Experiment gives GeS2 (P21/c) a formation enthalpy of -125 kJ/mol (at 298 K, by fluorine bomb calorimetry). GeS2 (Pca21) was studied in r²SCAN+rVV10, where its formation energy per atom equals -0.07 eV/atom.
Within r²SCAN, Mg3Ni2Fe7O15F (R3m, No. 160) is found to have a formation energy per atom of -1.89 eV/atom.
Within r²SCAN+U, Zn3FeO4 (P-4m2, No. 115) is found to have a formation energy per atom of -1.61 eV/atom.
W2RuC (P-3m1, No. 164) was studied in r²SCAN, where its formation energy per atom equals 0.04 eV/atom.